Computed values

Compound  Symmetry  Case  Method  Calculated band gap [eV]  measured
Au1 Ba1 Sc1 Se3  P2_1/m  -  r²SCAN+SOC  0.49  -
Ni3 Pt2 Sn4  P3m1  -  HSE06  0.00  -
B2 C8 Cu1 N8  C2/m  -  HSE06+D3  4.77  -
Ge2 Hf3 Ni2 Si2  Cm  -  HSE06  0.00  -
(001)-oriented Ba2 Ga1 Se1 surface  Cmcm  9.0 Å thin film  vdW-DF-C09  0.00  -
Al1 H1 Rb1 Sb1  R3m  -  sX-LDA  1.98  -
IrIn2  Fm-3m  (110) surface, 6.7 Å film  optB88-vdW  0.00  -
Cd4Se3Te  R3m  (11-20) surface, 4.4 Å film  HSE06  2.74  -
Zn2Hg3SeTe4  C2  -  WC  0.00  -
Ti13Ni2  P-1  (110) surface, 8.3 Å film  r2SCAN  0.00  -
(010)-oriented C1 Fe1 Ge2 Mn1 Sc2 surface  Cm  5.5 Å thin film  r2SCAN  0.00  -
(010)-oriented Ca1 P4 surface  P2_1/c  7.7 Å thin film  HISS  1.56  -
MgIn2  C2/c  -  HSE06  0.00  -
Br3 Li2 Rb1  Immm  -  HSE06  5.38  -
O2 Sr1 Tl2  R-3m  -  HSE06+D3(BJ)  2.41  -
Pt1 S3 Se1 Sn1  Cm  2D sheet, layer number N = 1  r²SCAN+D3(BJ)  1.68  -
As1 Au1 Te1  P2_1/c  -  HSE06  0.00  -
Bi2 Pb1 Te4  C2/m  -  HSE06  1.07  Bi2 Pb1 Te4 (phase not stated): band gap 0.2 eV (approximate)
Be1 Si1 Te4 Tl2  -  thin (100)-oriented layer, with a thickness of about 8 Å, orientation given in the ordered crystal's own axes  HSE06  1.05  -
(010)-oriented MnP-type WP surface  -  6.5 Å thin film  rMS-RPBEl  0.00  bulk WP (Pnma): band gap 0 eV (a metal, no gap)
Lu1 O4 W1  C2/c  -  HSE06  0.00  -
(11-20)-oriented Hg1 P2 surface  P6_3/mmc  8.2 Å thin film  HSE06  0.00  -
SrMgGe3  Cmcm  (001) surface, 6.1 Å film  HSE06  0.00  -
(110)-oriented C3 Hf4 N1 surface  P4/mmm  11.4 Å thin film  rev-vdW-DF2  0.00  -